| Formula | Symmetry | Case | expt. | Theory | Remark | Result |
|---|---|---|---|---|---|---|
| BaFCl | P4/nmm | -1.5% biaxial strain in the (100) plane | - | PET-OMat-S (machine-learned potential) | - | total energy per atom referenced to zero strain 2.600 meV per atom; ⟨σ_∥⟩ (tension positive) -1.161 GPa |
| RuCoNi₂Ge₄ | Pm | (001) plane strained biaxially by +1.5% | - | DFT (PBEsol) | - | atomic volume 13.7 Å³ per atom |
| Zn6HgTe7 | R3m | - | - | Stillinger-Weber (force field) | - | atomic volume 29.1 Å³ per atom |
| AlGa3P4 | P-43m | -1.5% biaxial strain in the (001) plane | - | PBE+D3(BJ) | - | computed energy band gap 1.50 eV |
| Sc₄AlInN₆ | C2 | - | - | HSE03 | - | computed minimum direct band gap 2.716 eV |
| CuIr₃Ni₂ | P3m1 | - | - | DFT (PBEsol) | - | net magnetic moment μ 0.24 μB/atom |
| In2GaAlS6 | R3 | at 4 GPa | - | DFT (PBE) | - | length of lattice vector a 6.321 Å; unit cell dimension c 16.82 Å; mass per unit volume 4.439 g/cc; mean nearest-neighbour distance 2.409 Å; minimum distance from Ga to its nearest neighbors 2.388 Å; largest Ga–ligand distance in the first coordination shell 2.579 Å |
| Sn₄PbGe₅ | R3m | - | - | DFT (PBEsol) | - | E_form 0.11 eV atom⁻¹ |
| V₅CN₄ | R3̄m | (112̄0) plane strained biaxially by +1% | - | DFT (PBEsol) | - | computed energy band gap 0.00 eV |
| In₂BAsSb₂ | Pm | - | - | PET-MAD-S 1.6 (machine-learned potential) | - | E_form 0.09 eV atom⁻¹ |
| BaGeCO | P3m1 | - | - | SevenNet-0 (machine-learned potential) | - | E_form -0.60 eV atom⁻¹ |
| YLuTa₂O₈ | P2 | - | - | SCAN | - | harmonic mean of the directional hole effective masses 1.810 m_e |
| ordered Ge₀.₅Si₀.₅O₂ | P2₁/c | uniaxial strain ∥ [100]: -0.5% | - | rigid-ion Morse (force field) | - | total energy per atom referenced to zero strain 0.237 meV per atom; uniaxial normal stress (compression negative) -1.813 GPa |
| ordered AlAs₀.₆₂₅Sb₀.₃₇₅ | Cm | using the Ga₈As₅Sb₃ cell parameters | - | DFT (PBE) | - | mean nearest-neighbour distance 2.530 Å; ⟨d⟩ from the Al site to its 4 NNs 2.574 Å |
| MgZnO2 | P-6m2 | +0.8% uniaxial strain along [0001] | - | PET-OMAD-S (machine-learned potential) | - | lowest zone-center optical phonon frequency (negative if imaginary) 193.3 cm⁻¹ |
| NbRu3O8 | Cmmm | -1.5% uniaxial strain along [100] | - | DFT-LDA | - | N(E) within ~0.4 eV of E_F 0.570 states/eV per atom |
| Ti₄Cr₂CN | P3̄m1 | - | - | DFT (PBE) | - | N(E) within ~0.2 eV of E_F 0.615 states/eV per atom; spin polarisation in the vicinity of the Fermi level 3.18 %; maximum local spin moment 2.255 μB |
| KMnSb | P4/nmm | - | a = 4.648 Å (295 K, neutron powder diffraction) | DFT (PBEsol) | - | mass per unit volume 4.374 g/cc; mean nearest-neighbour distance 2.951 Å; length of lattice vector a 4.488 Å; unit cell dimension c 8.134 Å; ⟨d⟩ from the K site to its 18 NNs 3.909 Å |
| low kalsilite (KAlSiO₄) | - | +2% biaxial strain parallel to (0001), zero out-of-plane strain | - | PET-OMat-S (machine-learned potential) | - | total energy per atom referenced to zero strain 4.545 meV per atom; ⟨σ_∥⟩ (tension positive) 2.327 GPa |
| Ga5C3N | P63mc | on the lattice of Al5C3N | - | DFT (PBE) | - | CBM effective mass 0.28 m_e |
| Sr2ZrPbO6 | Fm-3m | - | - | DFT (PBEsol) | - | CBM effective mass 0.38 m_e |
| ordered In₀.₂₅Sc₀.₅Al₀.₂₅N | P4̄m2 | - | - | AM05 | - | computed energy band gap 1.74 eV |
| CdNi₂O₄ | I4₁/amd | - | - | BLYP | - | net magnetic moment μ 0.29 μB/atom |
| trigonal Se | - | uniaxial strain ∥ [112̄0]: -1% | unstrained Se (γ, P3121): a = 4.36, c = 4.96 Å | r2SCAN+D3(BJ) | doubtful | length of lattice vector a 4.320 Å |
| ordered SnSe₀.₅Te₀.₅ | R3̄m | - | - | DFT (PBE) | - | atomic volume 30.7 Å³ per atom |
| MgAu₄Sn | F4̄3m | - | - | DFT-LDA | - | N(E) within ~0.2 eV of E_F 0.398 states/eV per atom |
| GeSSe | - | nanosheet | - | HSE06+SOC | doubtful | ionization potential 6.38 eV |
| ScGe₂SbS₅ | - | nanosheet, both in-plane lattice constants changed by -2% | - | DFT (PBEsol) | - | computed minimum direct band gap 0.905 eV |
| PdNiGe2 | Pmn21 | -1.2% biaxial strain in the (001) plane | - | DFT (PBEsol) | - | largest Ge–ligand distance in the first coordination shell 2.850 Å; lattice strain perpendicular to the (001) planes 1.472 % |
| Ge₆O | P3̄1m | - | - | DFT (PBE) | doubtful: the k-mesh, or the interpolation on it, may be too coarse | N(E) within ~0.2 eV of E_F 0.494 states/eV per atom |
| La₂NiTiO₆ | Fm3̄m | - | - | MACE-MPA-0 (machine-learned potential) | not the ground state | atomic volume 12.2 Å³ per atom |
| ordered HgSe₀.₇₅Te₀.₂₅ | Pmm2 | - | - | r2SCAN meta-GGA | - | VRH shear modulus G 13.33 GPa; VRH Young's modulus 36.54 GPa; ν (Hill average) 0.370; longitudinal wave velocity of the polycrystalline aggregate 2.883 km/s; shear sound speed (polycrystalline) 1.308 km/s; Debye temperature from elastic constants 139.6 K |